First-principles data

compound & space group & case & theory & remark & result & measured \\
\hline
orthorhombic ordered AlP$_{0.25}$As$_{0.75}$ & Pmm2 & +3% (001) biaxial strain & PBEsol & - & lowest optical phonon at the zone centre (negative if imaginary) 89.54 cm⁻¹ & - \\
monoclinic TiSi$_3$O$_8$ & C2 & under an applied pressure of 9 GPa & PBE & doubtful & mean electron mass 5.16 electron masses & - \\
rhombohedral AlCuC$_2$O$_6$ & R$\bar{3}$ & - & MACE-MPA-0 (machine-learned potential) & - & elastic constant C11 230.9 GPa; elastic constant C12 76.71 GPa; elastic constant C13 51.50 GPa; elastic constant C33 109.3 GPa; elastic constant C44 1.15 GPa & - \\
rhombohedral NiW & R$\bar{3}$m & - & PBEsol & - & lowest optical phonon at the zone centre (negative if imaginary) 108.6 cm⁻¹ & - \\
tetragonal W$_2$ZrN$_3$ & I4/mmm & - & PBE & - & volume 11 Å³ per atom & - \\
rhombohedral ordered Sc$_{0.5}$Ga$_{0.25}$Al$_{0.25}$N & R3m & under an applied pressure of 6 GPa & LDA & - & mean electron mass 0.35 electron masses & - \\
trigonal ordered Cd$_{0.875}$Zn$_{0.125}$Te & P3m1 & - & PET-OMat-S (machine-learned potential) & - & energy of formation -0.5 eV per atom & - \\
tetragonal VLi$_2$Te$_2$ & P$\bar{4}$m2 & with the lattice vectors of Li$_2$VSe$_2$ & PBE & - & net moment 0.6 μB per atom & - \\
CuBiSCl2 & Cmcm & -3% uniaxial strain along [010] & PBE & - & lattice constant a 4.127 Å; lattice constant b 12.74 Å; lattice constant c 8.495 Å; density 5.584 g/cm³; mean distance to the nearest neighbour 2.561 Å; shortest distance from Bi to its first shell of neighbours 2.728 Å & CuBiSCl2 (Cmcm): a = 3.969, b = 12.786, c = 8.597 Å (diffraction, on the paper's own axes) \\
monoclinic SnPbSSe & C2 & - & SCAN & doubtful: it includes the strain energy of another functional's geometry & energy of formation -0.5 eV per atom & - \\
Sn3C3Si2 & P3m1 & - & PET-MAD-S 1.6 (machine-learned potential) & - & shear modulus (Hill average) 59.65 GPa; Young's modulus (Hill average) 152.7 GPa; elastic constant C11 174.2 GPa; elastic constant C12 64.94 GPa; elastic constant C13 82.29 GPa; elastic constant C33 255.7 GPa & - \\
M'-type TaYO$_4$ & - & ε_[010] = +1%, uniaxial & PBEsol & - & hole mass (harmonic mean over directions) 2.232 m_e & - \\
orthorhombic SnZnSSe & Amm2 & under an applied pressure of 6 GPa & r²SCAN & - & volume 20 Å³ per atom & - \\
trigonal ordered HgHf$_{0.5}$Zr$_{0.5}$Si & P$\bar{3}$m1 & - & SevenNet-l3i5 (machine-learned potential) & doubtful: it relaxed to a cell whose proportions differ from the given one's by over 8% & lowest optical phonon at the zone centre (negative if imaginary) -130.2 cm⁻¹ & - \\
β-GaLiO$_2$ & - & ε_[010] = -1.5%, uniaxial & HSE06@PBE & - & calculated smallest direct gap 5.051 eV & unstrained GaLiO2 (orthorhombic, Pna21): band gap 5.6 eV \\
wurtzite AlN & P6$_3$mc & ε_[11$\bar{2}$0] = -0.75%, uniaxial & rev-vdW-DF2 & - & energy relative to the unstrained cell 0.616 meV/atom; uniaxial stress, positive in tension -2.495 GPa & - \\
monoclinic ordered SnSi$_{1.5}$Ge$_{0.5}$C$_2$ & Cm & +1% (001) biaxial strain & PBEsol & - & volume 15 Å³ per atom & - \\
In3PAs2 & P3m1 & - & RPBE & - & volume 30 Å³ per atom & - \\
1T-SnSSe & - & +1.2% (0001) biaxial strain & GW (G0W0@PBE) & - & calculated smallest direct gap 1.589 eV & - \\
monoclinic WGeSi$_2$O$_8$ & C2/m & ε_[010] = +0.5%, uniaxial & PBEsol & - & longest distance from W to its first shell of neighbours 1.977 Å; mean transverse strain -0.147 % & - \\
monoclinic ordered NiP$_{0.5}$As$_{0.5}$ & C2/m & under an applied pressure of 2 GPa & PBEsol & - & lattice constant a 11.46 Å; lattice constant b 3.482 Å; lattice constant c 6.036 Å; density 7.197 g/cm³; mean distance to the nearest neighbour 2.287 Å; shortest distance from Ni to its first shell of neighbours 2.240 Å & - \\
IrNi2 & I4/mcm & - & r²SCAN & - & density of states within about 0.4 eV of the Fermi level 1.320 states/eV per atom; spin polarisation near the Fermi level -38.68 %; largest spin moment on one atom 0.718 μB & - \\
hexagonal ordered Hf$_{0.5}$Zr$_{0.5}$ReSi & P$\bar{6}$2m & - & SevenNet-0 (machine-learned potential) & - & energy of formation -0.8 eV per atom & - \\
SnTaSeTe3 & P3m1 & - & LDA & doubtful: it includes the strain energy of another functional's geometry & energy of formation -0.1 eV per atom & - \\